A two-dimensional (2D) nanosheet of monoclinic LiGaCl4 in C2/m, monoclinic (2-layer stack) was studied in HSE06@PBE, where its calculated bandgap energy equals 4.54 eV.

tetragonal BaSrZr2O6 in I-42m, tetragonal was studied in rigid-ion Morse (force field), where its wavenumber of the lowest-lying optical phonon at the Brillouin zone centre (negative if imaginary) equals 28.12 1/cm.

Within PBE+D3(BJ), Bi on the Ge site (Bi_Ge) (next to 2 C) in orthorhombic Ge3Si2C in Imm2, orthorhombic (x_Bi = 16.7%) is found to have a density of states within about 0.4 eV of the Fermi energy of 0.155 states/eV per atom.

Within DFT-PBE, orthorhombic LaSi in Cmcm, orthorhombic is found to have a cell length a of 4.588 Å, a length of lattice vector b of 13.44 Å and a lattice constant c of 6.650 Å. Experiment gives it a = 4.562, b = 13.48, c = 6.626 Å (on the paper's own axes).

Within mBJ, C substituting for N (next to 3 Si) in Ge3Si3N8 in P-6 (1 in 16) (remark: doubtful) is found to have a total spin magnetic moment of the cell of 1 μB.

Within vdW-DF-cx, the (110) surface of Y2Sc3N5 in I4/mmm (7.0 Å film) (remark: doubtful: it includes the strain energy of another functional's geometry) is found to have a surface formation energy of 1.34 J m-2.

Within DFT-r2SCAN, the (101) surface of Zr2Al in I4/mcm (12.7 Å film) is found to have a work function φ of 3.62 eV.

Within DFT-PBEsol, the (101) surface plane of tetragonal KFe2As2 in I4/mmm, tetragonal (3.6-Å-thick slab) is found to have a magnetization M of 0.87 μB per atom.

Within DFT-r2SCAN, Ga substituting for C in zinc-blende GeC in F-43m (1 in 16) is found to have a calculated widest DOS gap near the Fermi level E_F of 0.943 eV and a calculated energy separation between the highest filled and lowest empty states of 0.000 eV.

The (010) surface plane of orthorhombic GeSiO4 in Cmmm, orthorhombic (6.1-Å-thick slab) was studied in DFT-PBEsol, where its E_vac − E_VBM equals 7.98 eV.

Within DFT-PBEsol, monoclinic SnGe2N4 in P2_1/m, monoclinic is found to have a bulk modulus B_0 of 160 GPa.

The (010) surface plane of orthorhombic Na2Te in Pnma, orthorhombic (7.2-Å-thick slab) was studied in MACE-MPA-0 (machine-learned potential), where its surface formation energy equals 0.34 J m-2.